{"compound": "rhombohedral Al3ScO6", "space_group": "R-3, no. 148", "method": "DFT (PBEsol)", "frequency of the lowest Γ-point optical mode (negative values denote imaginary frequencies) [cm^-1]": 218.2, "average ε∞": 3.533}
{"compound": "SnWS4", "space_group": "P-6m2", "method": "PBE+D3(BJ)", "remark": "doubtful: the gap is so narrow that the bands may be crossed or inverted", "theoretical smallest valence-to-conduction band gap at the same k-point [eV]": 1.249}
{"compound": "monoclinic PtSnS2Se2", "space_group": "Pm, no. 6", "method": "PBE+D3(BJ)", "volume [Å³ per atom]": 21}
{"compound": "molybdenum", "method": "PBEsol+SOC", "density of electronic states g(E) within roughly 0.2 eV on either side of the Fermi level [states/eV per atom]": 0.615, "⟨vF⟩ [10⁵ m/s]": 8.002, "Voigt–Reuss–Hill shear modulus [GPa]": 128.8, "polycrystalline Young's modulus (Hill) [GPa]": 334.9, "elastic constant C11 [GPa]": 496.4, "elastic constant C12 [GPa]": 170.8, "observed": "shear modulus = 119.49 GPa (298 K), Young's modulus = 317 GPa (bcc, 293 K), C11 = 441 GPa (bcc, single crystal, 300 K, adiabatic), C12 = 174 GPa (cubic, single crystal)"}
{"compound": "rhombohedral PbSn2Si", "space_group": "R3m, no. 160", "system": "-1% [0001] uniaxial strain", "method": "MACE-MPA-0 (machine-learned potential)", "strain energy Es [meV atom⁻¹]": 0.467, "uniaxial stress σ (positive in tension) [GPa]": -0.457}
{"compound": "tetragonal ordered Hf0.5Zr0.5SiO4", "space_group": "I-4, no. 82", "system": "+2% [001] uniaxial strain", "method": "DFT (PBEsol)", "theoretical smallest valence-to-conduction band gap at the same k-point [eV]": 4.555}
{"compound": "trigonal Mn7NaO7F", "space_group": "P3m1, no. 156", "method": "PBE0", "remark": "not the ground state", "theoretical electronic band gap [eV]": 0.8}
{"compound": "rocksalt lithium chloride", "space_group": "Fm-3m, no. 225", "system": "(001)-plane biaxial strain: +2%", "method": "r2SCAN+D3(BJ)", "volume [Å³ per atom]": 16, "observed": "unstrained LiCl (Fm-3m): volume = 17.00 Å³/atom (diffraction)"}
{"compound": "orthorhombic GaAl3Sr", "space_group": "Cccm, no. 66", "method": "PBE+D3(BJ)", "remark": "doubtful: it includes the strain energy of another functional's geometry", "heat of formation [eV atom⁻¹]": -0.3}
{"compound": "Zr3S5Se", "space_group": "P3m1", "method": "PBE+D3(BJ)", "volumetric mass density [g cm⁻³]": 4.259, "nearest-neighbor distance averaged over all atoms [angstrom]": 2.571, "cell parameter a [angstrom]": 3.652, "Zr-site bond length averaged over the 6 nearest neighbours [angstrom]": 2.578}
{"compound": "cubic PtMnP", "space_group": "F-43m, no. 216", "method": "DFT (PBE)", "volume [Å³ per atom]": 17}
{"compound": "cubic ordered Li0.75Na0.25", "space_group": "Fm-3m, no. 225", "method": "DFT (PBEsol)", "volumetric mass density [g cm⁻³]": 0.751, "nearest-neighbor distance averaged over all atoms [angstrom]": 3.156, "cell parameter a [angstrom]": 7.289, "Na-site bond length averaged over the 8 nearest neighbours [angstrom]": 3.156}
{"compound": "rhombohedral perovskite AlBiO3", "system": "(0001)-plane biaxial strain: -2.25%", "method": "DFT (r2SCAN)", "theoretical electronic band gap [eV]": 3.4}
{"compound": "Sn2GeSe6", "system": "nanosheet, +3% equibiaxial in-plane strain", "method": "DFT (PBEsol)", "frequency of the lowest Γ-point optical mode (negative values denote imaginary frequencies) [cm^-1]": 57.38}
{"compound": "monoclinic NiCoNa2F6", "space_group": "C2, no. 5", "method": "PBE+U", "cell parameter a [angstrom]": 5.685, "b-axis lattice constant [angstrom]": 5.743, "lattice parameter c [angstrom]": 8.060, "β (conventional cell) [°]": 90.30}
{"compound": "Ni3Sn2Sb2", "space_group": "C2/m", "method": "DFT (PBE)", "d_min(Sb–first shell) [angstrom]": 2.540, "largest Sb–ligand distance in the first coordination shell [angstrom]": 2.744}
{"compound": "monoclinic Ni4SiV3", "space_group": "Pm, no. 6", "method": "DFT (PBE)", "density of electronic states g(E) within roughly 0.2 eV on either side of the Fermi level [states/eV per atom]": 1.058, "DOS spin polarization near EF [%]": -4.26, "maximum local spin moment [μB]": 0.782}
{"compound": "ScTeCl", "system": "nanosheet, uniaxially strained in-plane by +3.6%, normal to a shortest lattice vector", "method": "DFT (r2SCAN)", "frequency of the lowest Γ-point optical mode (negative values denote imaginary frequencies) [cm^-1]": 30.02}
{"compound": "α-lanthanum metaborate", "method": "DFT (PBEsol)", "d_min(O–first shell) [angstrom]": 1.337, "largest O–ligand distance in the first coordination shell [angstrom]": 1.490}
{"compound": "monoclinic AlB5N5P", "space_group": "Cm, no. 8", "method": "PBE+D3(BJ)", "cell parameter a [angstrom]": 13.15, "b-axis lattice constant [angstrom]": 2.506, "volumetric mass density [g cm⁻³]": 2.114, "nearest-neighbor distance averaged over all atoms [angstrom]": 1.520, "β (conventional cell) [°]": 123.3, "d_min(N–first shell) [angstrom]": 1.432}
{"compound": "orthorhombic ordered Sn0.5Ge0.5ZrO4", "space_group": "Pmm2, no. 25", "method": "SevenNet-0 (machine-learned potential)", "remark": "without LO-TO splitting", "top zone-centre optical mode [cm^-1]": 692}
{"compound": "cubic KTe2O6", "space_group": "Fd-3m, no. 227", "method": "DFT (PBEsol)", "volume [Å³ per atom]": 16, "observed": "KTe2O6 (C2/m): volume = 14.34 Å³/atom (diffraction)"}
{"compound": "trigonal SnGa2Co6Mn3", "space_group": "P-3m1, no. 164", "system": "-3.6% [0001] uniaxial strain", "method": "DFT (PBEsol)", "density of electronic states g(E) within roughly 0.4 eV on either side of the Fermi level [states/eV per atom]": 0.535, "maximum local spin moment [μB]": 2.827, "uniaxial stress σ (positive in tension) [GPa]": -14.61}
{"compound": "Pt3PdGeSi3", "space_group": "Pm", "system": "+3% biaxial strain in the (010) plane", "method": "DFT (PBE)", "density of electronic states g(E) within roughly 0.2 eV on either side of the Fermi level [states/eV per atom]": 0.281, "strain energy Es [meV atom⁻¹]": 15.42, "average in-plane stress (tensile positive) [GPa]": 4.677}